* BaCuSF (space group P4/nmm), on the lattice of BaCuSeF: HSE06 calculated lowest direct band-gap energy E_dir 2.733 eV [observed: BaCuSF (P4/nmm): band gap 3.2 eV (298 K, bulk sample, undoped)]
* cubic zirconia: PBE calculated lowest direct band-gap energy E_dir 3.716 eV [observed: ZrO2 (monoclinic, P21/c): smallest direct gap 5.3 eV (electron energy loss spectroscopy)]
* LaYTaNbO8 (space group P2), ε_biax = +1.5% in the (001) plane: HSE06@PBE calculated lowest direct band-gap energy E_dir 5.678 eV
* hexagonal lithium peroxide, uniaxial ε_[11-20] = +1%, ε⊥ = 0: HSE06@PBE calculated lowest direct band-gap energy E_dir 4.440 eV [observed: unstrained LiO (P63/mmc): optical gap 3.0 eV (powder, 295 K, UV/Vis diffuse reflectance)]
* cubic PbZrO3 (space group Pm-3m), at 4 GPa: PBE calculated lowest direct band-gap energy E_dir 2.465 eV
* MgCdZn2O4 (space group P3m1), +2.25% uniaxial strain along [11-20]: PBEsol calculated lowest direct band-gap energy E_dir 0.370 eV
* rock-salt cesium fluoride (space group Fm-3m), ε_biax = +1.5% in the (001) plane: GW (G₀W₀@PBEsol) calculated lowest direct band-gap energy E_dir 8.558 eV
* rubidium bromide (space group Pm-3m), shear strain of +6.75% between the [001] and [110] directions: PBE calculated lowest direct band-gap energy E_dir 3.974 eV [observed: unstrained RbBr (rocksalt, Fm-3m): band gap 7.4 eV]
* Cu3NbSe3S (space group R3m), under biaxial strain of +2% in the (11-20) plane, other dimensions fixed: GLLB-SC calculated lowest direct band-gap energy E_dir 2.877 eV
* WAsBr, 2D form, +1% in-plane biaxial strain: HSE06@PBE calculated lowest direct band-gap energy E_dir 1.426 eV
* ordered Mg0.2Zn0.8O (space group Cm), ε_biax = +2% in the (100) plane: HSE06@PBE calculated lowest direct band-gap energy E_dir 2.661 eV [observed: Mg0.2Zn0.8O (alloy, Fm-3m): smallest direct gap 4.73 eV (film, abstract says band gap)]
* Sc2AlN3 (space group P-3m1): PBE calculated lowest direct band-gap energy E_dir 1.165 eV